When ZnInGaSe4 (I-4) is calculated with HSE03, the computed band-gap energy is 2.0 eV. When rock-salt CaTe (Fm-3m) is calculated with PW91, the computed band-gap energy is 1.5 eV. When it is measured, the optical gap is 4.1 eV. When sodium telluride (Fm-3m) (at 4 GPa) is calculated with HSE06, the computed band-gap energy is 3.3 eV. When Cs3NaI4 (Pm-3m) is calculated with HSE06, the computed band-gap energy is 4.2 eV. When O3-NaRhO2 (-4.5% biaxial strain in the (0001) plane) is calculated with WC, the computed band-gap energy is 1.3 eV. When unstrained NaRhO2 (R-3m) is measured, the band gap is 1.8 eV (298 K, UV-vis diffuse reflectance). We ran rSCAN on FeAg (P4/mmm) and found that its computed band-gap energy is 0.0 eV. When 2H-silicon carbide (+1.6% biaxial strain in the (0001) plane) is calculated with PBEsol0, the computed band-gap energy is 4.0 eV. In the lab, unstrained SiC (2H, P63mc) shows a band gap of 3.2 eV. We ran LDA on VNbCN (P3m1) and found that its computed band-gap energy is 0.0 eV.